First-principles data

## K2WO4 (C2/m)
rev-vdW-DF2 results
volume per atom: 18.3 Å^3/atom
measured: volume 18.36 Å³/atom (diffraction)

## V6O13 (C2/m)
optB86b-vdW results
site-resolved spin magnetic moment of V: 0.70 Bohr magnetons
site-resolved spin magnetic moment of O: 0.11 Bohr magnetons

## cesium hexafluorohafnate (Cs₂HfF₆) (P3̄m1, trigonal)
BLYP results
remark: the highest polar mode's
ωTO(Γ): 439 1/cm

## A15 PbNb₃ (Pm3̄n, cubic)
r2SCAN+D3 results
E_f: 0.01 eV atom⁻¹
measured: formation enthalpy -41.6 kJ/mol (high-temperature direct synthesis calorimetry)

## CsMnBr3 (P63/mmc)
r2SCANh results
remark: in its own antiferromagnetic order
net spin moment: 0.00 Bohr magnetons per atom

## Cs3As (P63cm), on the r2SCAN+rVV10 structure
G0W0 from r2SCAN results
calculated min. direct gap: 0.85 eV

## K3SmAs2S8 (C2/c)
PBE+D3 results
volume per atom: 26.8 Å^3/atom
measured: volume 27.49 Å³/atom (220 K, diffraction)

## gillespite (FeBaSi₄O₁₀)
HSE06+D3 results
remark: D3 may have made this false
volume per atom: 14.1 Å^3/atom
measured: volume 14.19 Å³/atom (diffraction)